Computed values

## Al6 Co1 Ni1 Pt2 [Pm, monoclinic], +1.5% (001) biaxial strain
DFT-r2SCAN results
a-axis length: 5.130 Å
lattice constant b: 4.157 Å
unit cell dimension c: 7.024 Å
theoretical density: 7.422 g/cm^3
nearest-neighbor distance averaged over all atoms: 2.453 Å
minimum first-shell distance around Pt: 2.483 Å

## Br3 Se1 [Cm, monoclinic]
sX-LDA results
calculated smallest direct gap: 1.988 eV

## Ca3 Mg1 N2 Sb2 Zn2 [Pm, monoclinic], in the Ca3MgZn2N2As2 lattice
DFT-HSE06 results
calculated band gap: 0.0 eV

## Ti4Ru2NiAl9 [P4mm]
vdW-DF-C09 results
mean density of states in a window of roughly ±0.4 eV centred on EF: 0.695 states/eV per atom

## A15 Cr3Rh, applied [110]–[001] shear of +1.5%
HISS results
mean density of states in a window of roughly ±0.2 eV centred on EF: 0.730 states/eV per atom

## Al1 Co4 Mn3 [Cmmm, orthorhombic], +1.5% (001) biaxial strain
DFT-PBEsol results
magnetization M: 1.5 μB per atom

## C1 Hf1 N1 Ti1 [P4/mmm, tetragonal]
DFT-r2SCAN results
volume: 11 Å3/atom

## Ga1 In1 P2 [P3m1, trigonal], +1.5% biaxial strain in (0001), no Poisson relaxation
GLLB-SC results
electron effective mass: 0.11 m_e
expt.: Ga1 In1 P2 (alloy, F-43m): electron mass = 0.092 m_e (film, optically detected cyclotron resonance)

## Ta2V2HfCr7Mo4 [I-42m]
SevenNet-l3i5 (machine-learned potential) results
second-order elastic constant C44: 41.80 GPa
Poisson's ratio (Hill): 0.408
polycrystalline longitudinal sound velocity: 5.354 km/s
shear sound speed (polycrystalline): 2.107 km/s
θD from elastic constants: 291.7 K

## hexagonal K3Bi [P63/mmc], at 1 GPa
DFT (LDA) results
remark: without LO-TO splitting
highest Γ-point phonon frequency: 147 1/cm

## Ti2TaMoCu2 [P4mm]
EAM (force field) results
second-order elastic constant C44: 77.67 GPa
Poisson's ratio (Hill): 0.317
polycrystalline longitudinal sound velocity: 4.677 km/s
shear sound speed (polycrystalline): 2.419 km/s
θD from elastic constants: 322.5 K

## Ge2 O8 Ti1 Zr1 [I-4, tetragonal], +2.4% (001) biaxial strain
DFT-HSE06 results
calculated band gap: 4.0 eV